Formula  Symmetry  System  Method  Remark  Volume [Å³ per atom]  experimental value
Pd$_3$Au$_2$Al  Cmmm  ε$_{biax}$ = -2% in the (001) plane  DFT-PBEsol  -  15.1  -
CaMgMo$_2$N$_6$  P1  ε$_{biax}$ = -1% in the (010) plane  PET-OMAD-S (machine-learned potential)  -  13.7  -
UCoSn5  P4/mmm  -  DFT-r2SCAN  doubtful  23.0  -
SnSi$_5$  P3m1  -  DFT (LDA)  -  21.5  -
MgSbF$_5$  Immm  -  DFT-PBEsol  -  14.8  -
CsKReBr$_6$  F$\bar{4}$3m  -  DFT-PBEsol  not the ground state  32.1  -
BaSiO3  P212121  -3.6% biaxial strain in the (100) plane  rigid-ion Morse (force field)  -  15.6  -
AgSbSe  Pnma  +0.8% strain applied along the [001] axis  DFT-PBEsol  -  28.5  -
C$_{16}$F$_8$I$_2$  P2$_1$/c  at 2 gigapascals  rVV10  -  13.4  C16F8I2 (P21/c) at ambient pressure: volume 15.33 Å³/atom (123 K, diffraction)
FeRh$_2$S$_4$  P$\bar{1}$  -1% strain applied along the [001] axis  PET-OMat-S (machine-learned potential)  -  16.1  -
ZrPo  P6$_3$/mmc  -  DFT-HSE06  -  25.6  volume 24.30 Å³/atom (diffraction)
CoCu3Al6  P3m1  -1.5% uniaxial strain along [1-100]  EAM (force field)  -  15.8  -
Ge7Si6C3  R3m  -  DFT-PBEsol  -  17.3  -
Cu$_3$PSe$_4$ (copper selenophosphate)  Pmn2$_1$  +2% strain applied along the [100] axis  DFT-r2SCAN  -  20.6  unstrained Cu3PSe4 (Pmn21): volume 20.45 Å³/atom (diffraction)
NiAg$_5$  Cmmm  -  DFT-PBEsol  -  15.6  -
Co$_2$NiCu  P2$_1$/m  -3% strain applied along the [100] axis  DFT-PBEsol  -  10.5  -
Ba$_2$GaNbO$_6$  Fm$\bar{3}$m  -  DFT-HSE06  -  13.0  -
AgCN (silver cyanide)  R3m  ε$_{biax}$ = +1% in the (11$\bar{2}$0) plane  HSE06+D3  -  20.4  -
B2 iron monosilicide  -  -0.5% strain applied along the [001] axis  DFT-HSE06  -  9.9  -
MoIrCo  P2$_1$/m  -  MACE-MPA-0 (machine-learned potential)  -  13.5  -
BaMoO$_4$ (barium molybdate)  I4$_1$/a  at 16 gigapascals  DFT-PBEsol  -  13.7  -
HfRhGa  Pnma  -  SevenNet-l3i5 (machine-learned potential)  -  16.9  -
VNbO$_5$  P4/nmm  +1.5% strain applied along the [100] axis  PET-OMAD-S+D3(BJ) (machine-learned potential)  -  12.8  -
Ba2BiTaO6  C2/m  -  AM05  -  15.6  -